Computed values

r²SCAN gives HfTa2MoC4 [R3m] (-1.5% uniaxial strain along [1-100]) a mean transverse strain of 0.363 %.
PET-MAD-S 1.6+D3(BJ) (machine-learned potential) predicts that Ge1 N4 Si2 [Cc, No. 9] (-2.4% uniaxial strain along [010], other dimensions held) has an energy relative to the unstrained cell of 8.953 meV/atom and a uniaxial stress, positive in tension of -12.07 GPa.
r2SCAN+rVV10 predicts that SrAl2B2O7 [R32] has a volume of 13.9 Å³/atom. As measured, it has a volume of 13.84 Å³/atom (diffraction).
PET-MAD-S 1.6 (machine-learned potential) predicts that Ge2 Mn1 Ni2 [Cmcm, No. 63] (-2% biaxial strain in the (100) plane) (remark: doubtful) has an energy relative to the unstrained cell of 4.583 meV/atom and a mean in-plane stress, positive in tension of -2.608 GPa.
r2SCAN+rVV10 predicts that Hf1 Se3 Te1 Zr1 [P3m1, No. 156] (+0.5% biaxial strain in the (0001) plane) has a density of states within about 0.2 eV of the Fermi level of 0.125 states/eV per atom.
PBE+U predicts that Mn3 Ni1 O8 Sn2 [Imma, No. 74] has a lattice constant a of 6.204 Å, a lattice constant b of 12.72 Å and a lattice constant c of 8.993 Å.
GGA-PBE gives Au1 C2 Ga1 Mn6 [P4/mmm, No. 123] (-0.5% biaxial strain in the (100) plane) a density of states at the Fermi level of 0.622 states/eV per atom, a spin polarisation near the Fermi level of -53.38 %, a largest spin moment on one atom of 2.606 μB, an energy relative to the unstrained cell of 0.596 meV/atom and a mean in-plane stress, positive in tension of -1.564 GPa.
r2SCAN+rVV10 predicts that yttrium zirconate (Y2Zr2O7) [Fd-3m, No. 227] has a theoretical band gap of 3.34 eV.
r2SCAN+rVV10 predicts that KFe2Hg9 [P6/mmm] has a density of states within about 0.4 eV of the Fermi level of 0.518 states/eV per atom, a spin polarisation near the Fermi level of -35.82 % and a largest spin moment on one atom of 3.025 μB.
PET-MAD-S 1.6 (machine-learned potential) gives rhombohedral germanium selenide (remark: doubtful: it relaxed to a cell whose proportions differ from the given one's by over 8%) a lowest optical phonon at the zone centre (negative if imaginary) of 131.7 cm⁻¹.
MACE-MPA-0 (machine-learned potential) predicts that O6 Ru1 Sr2 Ta1 [P4/mmm, No. 123] has a volume of 13.3 Å³/atom.
GGA-PBEsol gives Ag2 As2 Sr1 [P4/nmm, No. 129] a density of states within about 0.2 eV of the Fermi level of 0.292 states/eV per atom.
r²SCAN gives Ag1 Mo1 [Cmmm, No. 65] (remark: doubtful: it includes the strain energy of another functional's geometry) a formation energy of 0.54 eV/atom.
SevenNet-0 (machine-learned potential) predicts that Hf1 Si8 Ti1 V2 [Cm, No. 8] (remark: doubtful: it relaxed to a cell whose proportions differ from the given one's by over 8%) has a lowest optical phonon at the zone centre (negative if imaginary) of 97.21 cm⁻¹.
PET-OMAD-S (machine-learned potential) predicts that Mg1 O3 Zn2 [Cm, No. 8] (+1.5% biaxial strain in the (001) plane, other dimensions held) has an energy relative to the unstrained cell of 4.751 meV/atom and a mean in-plane stress, positive in tension of 4.168 GPa.
PBE+D3(BJ) predicts that S1 Se3 Sn2 [P-3m1, No. 164] (+2% uniaxial strain along [1-100]) has a theoretical band gap of 0.41 eV.
GGA-PBE gives Ba2FeNbO6 [P4/mmm] (+0.75% biaxial strain in the (001) plane) a density of states within about 0.2 eV of the Fermi level of 0.239 states/eV per atom, a spin polarisation near the Fermi level of -41.20 % and a largest spin moment on one atom of 3.530 μB.
r²SCAN predicts that a sheet of Ga2 In2 S1 Se3 has a lattice constant a of 3.859 Å, a lattice constant b of 6.676 Å, a mean distance to the nearest neighbour of 2.515 Å, a height between the outermost atoms of 5.116 Å, a shortest distance from Ga to its first shell of neighbours of 2.495 Å and a longest distance from Ga to its first shell of neighbours of 2.623 Å.
GGA-PBEsol gives Ag1 In1 [C2/m, No. 12] a volume of 20.2 Å³/atom.
GGA-PBEsol gives GeTeO4 [Cmmm] (at 5 GPa) a lattice constant a of 6.704 Å, a lattice constant b of 6.727 Å, a lattice constant c of 3.075 Å, a density of 6.328 g/cm³, a mean distance to the nearest neighbour of 1.946 Å and a shortest distance from Ge to its first shell of neighbours of 1.881 Å.
PET-MAD-S 1.6 (machine-learned potential) predicts that C5 Ge1 Si4 [R3m, No. 160] (remark: without LO-TO splitting) has a highest zone-center phonon of 906 cm-1.
PBEsol+D3(BJ) predicts that Cd1 O8 S2 Sr1 [Amm2, No. 38] (remark: doubtful) has a hole mass (harmonic mean over directions) of 3.247 m_e.
GGA-PBE gives In9 Mn2 Nd1 [Cmmm, No. 65] a formation energy of 0.03 eV/atom.
GGA-PBE predicts that cubic perovskite barium titanate (+1% biaxial strain in the (001) plane) has a density of 5.828 g/cm³, a mean distance to the nearest neighbour of 2.187 Å, a shortest distance from Ba to its first shell of neighbours of 2.856 Å, a longest distance from Ba to its first shell of neighbours of 2.880 Å and a strain normal to the (001) plane of -0.712 %. Measurements on unstrained BaTiO3 (cubic, Pm-3m) find a density of 6.02 g/cm³.
GGA-PBE predicts that a sheet of ZrTiP2Cl2 (remark: doubtful) has a density of states within about 0.2 eV of the Fermi level of 0.119 states/eV per atom.
PBE0@PBE predicts that sodium lanthanum sulfide (NaLaS2) [R-3m, No. 166] (at 4.5 GPa) has a theoretical band gap of 3.84 eV.
SevenNet-l3i5 (machine-learned potential) predicts that LiCuBr2 [P4/mmm] has a volume of 19.9 Å³/atom.
GGA-PBE predicts that Mo1 N2 V1 [R-3m, No. 166] (remark: doubtful) has a density of states within about 0.2 eV of the Fermi level of 0.827 states/eV per atom, a mean Fermi velocity of 3.893 10⁵ m/s, a shear modulus (Hill average) of 99.56 GPa, a Young's modulus (Hill average) of 270.8 GPa, an elastic constant C11 of 462.9 GPa and an elastic constant C12 of 201.4 GPa.
PET-OMat-S (machine-learned potential) predicts that lutetium niobate (LuNbO4) [P-4m2, No. 115] (at 5 GPa) has a volume of 11.1 Å³/atom.
GGA-PBEsol predicts that silica (SiO2) [P6_222, No. 180] (+3% uniaxial strain along [1-100]) has a volume of 14.2 Å³/atom. In experiments on unstrained SiO2 (P6222), the volume is 13.23 Å³/atom (diffraction).
GGA-PBE predicts that Co1 Hf3 Ni1 Si3 [Amm2, No. 38] (+0.8% biaxial strain in the (001) plane) has a volume of 15.4 Å³/atom.
GGA-PBE gives Cs2 Li1 O4 V1 [Cmc2_1, No. 36] (+2% biaxial strain in the (001) plane) an energy relative to the unstrained cell of 2.514 meV/atom and a mean in-plane stress, positive in tension of 1.071 GPa.